DFT results

Task: estimate the rev-vdW-DF2 result for D022 TaAl3 (I4/mmm).
Answer: a-axis length 3.845 angstrom and c 8.541 angstrom
Experimentally, it has a = 3.85 Å (TiAl3 type (DO22)).

Task: estimate the rVV10 result for zinc-blende GaP (F-43m).
Answer: bulk modulus B 75 GPa
Measurements on it find a bulk modulus of 88.3 GPa.

Task: estimate the r2SCAN+U, Reuss's bound at 300 K result for kieserite-type FeSO₄·H₂O.
Answer: bulk modulus B 45 GPa
As measured, it has a bulk modulus of 45.2 GPa (high-pressure XRD).

Q: What does G0W0@r2SCAN give for orthorhombic GeS (based on the r²SCAN-rVV10 crystal structure)?
A: The theoretical lowest direct bandgap is 1.84 eV.
In the lab, GeS (Pnma) shows a smallest direct gap of 1.59 eV (single crystal, 295 K, photoreflectance).

Task: estimate the MS2 result for demicheleite-(I) (BiIS).
Answer: a-axis length 8.634 angstrom, unit-cell edge length b 4.142 angstrom and c 10.704 angstrom
When it is measured, a = 8.513, b = 4.176, c = 10.262 Å (powder X-ray diffraction, on the paper's own axes).

Q: What does HSE06+D3 give for orthorhombic Br₃CsPb (Pnma)?
A: The C33 is 18.2 GPa, the C44 is 6.2 GPa and the C66 is 7.6 GPa.

Q: What does LAK give for Cd₂Sb₂Sr (P3̄m1)?
A: The atomic volume is 32.8 Å³ per atom.
When it is measured, the volume is 30.04 Å³/atom (diffraction).

Task: estimate the revPBE result for In4Se3 (Pnnm).
Answer: a-axis length 12.746 angstrom, unit-cell edge length b 16.326 angstrom and c 4.189 angstrom
Measurements on it find a = 15.297, b = 12.308, c = 4.081 Å (orthorhombic layered, X-ray diffraction, on the paper's own axes).

Task: estimate the vdW-DF2 result for O₄PTm (I4₁/amd).
Answer: rigidity modulus μ of the isotropic aggregate 68.0 GPa, E (polycrystalline average) 176 GPa, effective isotropic Poisson ratio 0.294, C11 269 GPa, C12 27.3 GPa and C13 93.7 GPa
Experiment gives O4PTm (I41/amd) a Young's modulus of 162 GPa (polycrystal, 98% dense) and a Poisson's ratio of 0.303 (polycrystal, 98% dense).

Q: What does HSEsol give for tenorite (CuO)?
A: The enthalpy of formation is -0.74 eV per atom.
Experimentally, it has a formation enthalpy of -157.3 kJ/mol (tenorite, 298 K).

Task: estimate the RPBE result for B₆Yb (Pm3̄m).
Answer: longitudinal wave velocity v_l 6.78 km/s, transverse sound velocity 3.81 km/s and Θ_D 531 K
Experimentally, it has a Debye temperature of 265 K (298 K, from elastic constants, derived from measured elastic constants).

Q: What does BLYP give for filled skutterudite CeRu₄Sb₁₂?
A: The magnetic moment per atom is 0.01 Bohr magnetons per atom.